Simulation summary

compound, symmetry, system, experiment, method, remark, static permittivity
Sc2InN3, "P-3m1, No. 164", ε_biax = -2% in the (10-10) plane, -, DFT (r2SCAN), -, 38
barium oxide (BaO), "Fm-3m, No. 225", with the lattice vectors of SrO, "unstrained BaO (rocksalt, Fm-3m): static permittivity = 34", DFT-PBE, doubtful, 35
Cd3SSe2, Imm2, -, -, DFT-PBE, doubtful, 12
ordered Mg0.5Zn0.5Br2, "P2/m, No. 10", -, -, PBE+D3(BJ), -, 9
elpasolite CLLC, -, -, -, DFT-PBEsol, -, 11
magnesium oxide (MgO), "Fm-3m, No. 225", "(111) in-plane biaxial strain of +4.5%, no out-of-plane cell relaxation", unstrained MgO (Fm-3m): static permittivity = 9.65, DFT-PBEsol, -, 14
Cs2AgSbBr6, Fm-3m, on the lattice of Cs2AgSbCl6, -, DFT-PBEsol, -, 12
titanium orthosilicate (TiSiO4), "F-43m, No. 216", pressure: 3 GPa, "Ti0.5Si0.5O2 (alloy): static permittivity = 23 (sol-gel film calcined at 600 C, 0.5 kHz to 13 MHz, approximate)", DFT-PBEsol, -, 5
calcium fluoride (CaF2), "Pnnm, No. 58", -, CaF2 (Fm-3m): static permittivity = 6.76 (at 100 kHz), DFT-PBEsol, -, 7
lanthanum yttrium oxide (LaYO3), "P3m1, No. 156", -, "LaYO3 (Pnma): static permittivity = 29 (film, La2O3 and Y2O3 combined 1:1)", DFT-PBEsol, -, 22
Sr2ScTaO6, "C2/m, No. 12", -, -, DFT-PBE, -, 41
Ag3ClBr2, P-6m2, -, -, DFT-PBEsol, doubtful, 14
ordered Mg0.5Zn0.5Se, "P3m1, No. 156", "under uniaxial strain of +2.25% in the [11-20] direction, other dimensions fixed", -, DFT-PBE, -, 9
tausonite (STO), -, pressure: 6 GPa, SrTiO3 (Pm-3m) at ambient pressure: static permittivity = 290 (dielectric spectroscopy up to GHz), DFT-PBEsol, doubtful, 363
ZrTiCo2P2, P-4m2, -, -, DFT (r2SCAN), -, 27
aluminum tantalate (AlTaO4), "I-4m2, No. 119", -, -, DFT-PBE, -, 17
γ-CuI, F-43m, -, static permittivity = 6.5 (experimental value quoted from Hanson et al.), DFT-PBEsol, doubtful, 8
silica (SiO2), "I41/amd, No. 141", -, "SiO2 (amorphous, quartz glass): static permittivity = 3.8", DFT-PBEsol, -, 9
ordered Sc0.6Ga0.4N, "C2/m, No. 12", with the lattice vectors of Sc3Al2N5, -, DFT-PBE, -, 67
Mg2SiGeO6, "R3, No. 146", -, -, DFT-PBE, -, 12
Ga2Al2P3As, Pm, "+3.6% biaxial strain in the (100) plane, other dimensions held", -, DFT-PBEsol, doubtful, 13
lanthanum oxyiodide (LaOI), "P4/nmm, No. 129", -, -, PBE+D3(BJ), doubtful, 12
zinc telluride (ZnTe), "F-43m, No. 216", +1.5% [110] uniaxial strain, "unstrained ZnTe (cubic, F-43m): static permittivity = 10.4 (300 K)", DFT-PBE, doubtful, 12
Ga2AlN3, Immm, -1% uniaxial strain along [100], -, DFT-PBEsol, -, 36